First-principles data

crystal & space group & case & measured & theory & remark & semilocal electron affinity [eV] & semilocal ionisation energy [eV] \\
\hline
orthorhombic K$_7$AsS$_2$(001) surface & Pnma & - & - & r²SCAN+rVV10 & from the mean of two faces 0.4 eV apart; about 0.5 eV less on a face of like energy & 1.31 & 2.44 \\
rhombohedral Zn$_3$WO$_6$(11-20) surface & R-3 & - & - & r²SCAN+rVV10 & about 0.8 eV more on a face of like energy & 3.54 & 6.29 \\
As2Te2Se & R-3m & (0001) surface & - & r²SCAN+rVV10 & - & 4.24 & 4.77 \\
Zn2SnSiN4 & Pmn21 & (010) surface & - & r²SCAN+rVV10 & - & 4.01 & 5.61 \\
orthorhombic Ba$_2$Sr$_2$ZrW$_3$O$_6$N$_6$(100) surface & Amm2 & - & - & r²SCAN+rVV10 & from the mean of two faces 2.2 eV apart & 1.32 & 2.43 \\
monoclinic GdTaO$_4$(010) surface & C2/c & - & - & r²SCAN & - & 3.15 & 7.71 \\
rhombohedral Sb$_2$Te$_3$(0001) surface & - & - & - & r²SCAN+rVV10 & - & 4.36 & 4.70 \\
Na2SrTeI2 & P4/nmm & (001) surface & - & r²SCAN+rVV10 & - & 2.38 & 4.81 \\
orthorhombic ordered Rb$_{0.5}$K$_{0.5}$LiO(010) surface & Pcca & - & - & r²SCAN+rVV10 & - & -1.63 & 1.60 \\
rhombohedral SmBr$_2$F(0001) surface & R3m & - & - & r²SCAN+rVV10 & 4f levels left out & 3.58 & 7.68 \\
orthorhombic LaYO$_3$(100) surface & Pnma & - & - & r²SCAN & about 0.3 eV more on a face of like energy & 0.73 & 5.73 \\
cubic InBH$_4$(210) surface & F-43m & - & - & r²SCAN+rVV10 & - & 2.38 & 5.58 \\
Sr2Ta2O7 & Cmcm & (010) surface & - & r²SCAN+rVV10 & - & 3.39 & 6.86 \\
NaCl-type SrTe(100) surface & - & - & SrTe (Fm-3m): electron affinity = 2.4 eV (temperature dependence of conductivity and thermionic emission) & r²SCAN+rVV10 & - & 2.65 & 4.73 \\
rhombohedral Sc$_2$(CN$_2$)$_3$(01-12) surface & R-3c & - & - & r²SCAN & - & 3.29 & 6.98 \\
triclinic AgVP$_2$Se$_6$(001) surface & P1 & - & - & r²SCAN+rVV10 & - & 5.00 & 5.51 \\